[DFT (r2SCAN)] Tb2Rh3Si5 [C2/c, No. 15] (remark: 4f levels left out): computed band gap = 0.00 eV
[r²SCAN+rVV10] GdZrSb [I4/mmm, No. 139]: computed band gap = 0.00 eV
[r²SCAN+D4] chalcopyrite ZnGeAs2: computed band gap = 0.68 eV; vs lab value: band gap = 1.15 eV (chalcopyrite, 300 K)
[DFT (r2SCAN)] CsMgInF6 [Imma, No. 74]: density = 4.23 g/cm³, energy above competing phases = -11 meV/atom, cohesive energy = 4.37 eV/atom
[our DFT code (r²SCAN)] Ge-doped Si(001) with −2% applied strain in Se ambient (Δμ_Se = −0.17 eV): surface energy = 0.492 J/m², clearing potential = -1.03 eV, distance to a phase boundary = 0.86 eV, segregation energy = -0.0222 eV
[r²SCAN, with faces that a learned potential relaxed and DFT didn't] rutile NiF2 [P4_2/mnm, No. 136]: formation energy of a 5 nm particle, from slabs that a learned potential relaxed and DFT didn't = -2.177 eV per atom
[DFT (r2SCAN)] NaMgPtSn [F-43m]: formation energy = -0.48 eV/atom
[DFT (r2SCAN)] KNO2 [P2_1/c, No. 14]: net magnetic moment = 0.00 μB/atom
[DFT-PBEsol] Th2ZrRh3Sn3 [Amm2, No. 38]: density = 10.78 g/cm³, states at Fermi level = 0.29 per eV per atom
[hybrid DFT (HSE06)] WO3 [P31m]: computed least direct gap = 4.29 eV; vs lab value: WO3 (P21/c): smallest direct gap = 3.5 eV (direct optical gap, photoelectrochemical)
[RPBE] YCuPb [P6_3mc, No. 186], (10-12) face: adsorption energy of C by RPBE = 2.26 eV
[our DFT code (PBE)] B-doped Mo Σ5(310) grain boundary: boundary energy = -0.012 J/m², segregation energy of the least bound solute = -3.38 eV, boundary expansion = 0.388 Å
[DFT (r2SCAN)] MgAlH5 [C222_1, No. 20]: net magnetic moment = 0.00 μB/atom
[DFT-PBE] LaNi2P2 [I4/mmm, No. 139], (103) face, no spin: work function = 3.52 eV
[VASP (PBE, k-mesh)] NV⁻ colour centre in diamond with strain components (−1%, −1%, −1%): zero-phonon line = 1.777 eV, Huang-Rhys factor S = 2.50, Stark dipole along z = 2.76 D
[VASP (PBEsol with hybrid band edges)] Na-doped (10^18.4 cm⁻³) SnS alloyed with 25% SnSe and grown at 300 °C with an anion share of 1: log10 of the holes per cm³ = 18.48, supersaturation = -0.288 eV
[DFT (r2SCAN)] Rb2O2 [Immm, No. 71]: formation energy = -1.13 eV/atom; vs lab value: formation enthalpy = -472 kJ/mol, or -1.223 eV/atom (298 K)
[r²SCAN+rVV10] HfRh3B [Pm-3m, No. 221]: density = 12.13 g/cm³, energy above competing phases = 51 meV/atom, cohesive energy = 6.90 eV/atom, states at Fermi level = 0.02 per eV per atom
[DD-r²SCANH with spin-orbit coupling] cubic perovskite CsCaCl3 [Pm-3m]: excess of the least direct gap over the band gap by DD-r2SCANH = 0.18 eV
[DFT (r2SCAN)] TbNiSi3 [Cmmm, No. 65]: density = 6.16 g/cm³, energy above competing phases = -11 meV/atom, states at Fermi level = 0.24 per eV per atom
[r²SCAN+rVV10] MnICl [Pmmn, No. 59]: exfoliation energy = 12.4 meV/Å²
[DFT-PBE] Pt2Si [Fm-3m, No. 225], (111) face: work function = 4.90 eV; vs lab value: Pt2Si (I4/mmm): work function = 5.17 eV (photoemission in ultrahigh vacuum)
[DFT (r2SCAN)] Fe3CdAlB3 [Pmmn, No. 59]: density = 6.91 g/cm³, energy above competing phases = 43 meV/atom, cohesive energy = 4.87 eV/atom, states at Fermi level = 0.26 per eV per atom
[r²SCAN+rVV10] pyrochlore Cd2Ta2O7: formation energy = -2.54 eV/atom